First-principles data

[PBE] NbRhSi in #62: mean atomic volume = 15 Å³ per atom [experiment: volume = 14.48 Å³/atom (diffraction)]
[r2SCAN] CaNbO3 in #2: formation energy = -3.0 eV atom⁻¹
[r2SCAN+rVV10] SrGdAu2Sb2 in #194: modulus of elasticity in shear = 33 GPa, elastic modulus = 85 GPa
[the free ion's multiplets] CsEuZnO3 in #63: effective paramagnetic moment μ_eff of the isolated f-electron ion at room temperature = 3.1 μB
[r2SCAN+rVV10] SrPt2Bi2 in P21/m: mass density = 11.81 g/cm³, energy relative to the most stable decomposition products = 25 meV per atom, cohesive energy = 4.47 eV atom⁻¹, DOS at the Fermi level = 0.40 per eV per atom
[r2SCAN] SrPtGe2As in #107: mean atomic volume = 21 Å³ per atom
[PBE] Pt8Pb in #139: magnetic moment = 0.0 Bohr magnetons per atom
[r2SCAN] Lu3Tl5 in Cmcm: magnetic moment = 0.0 Bohr magnetons per atom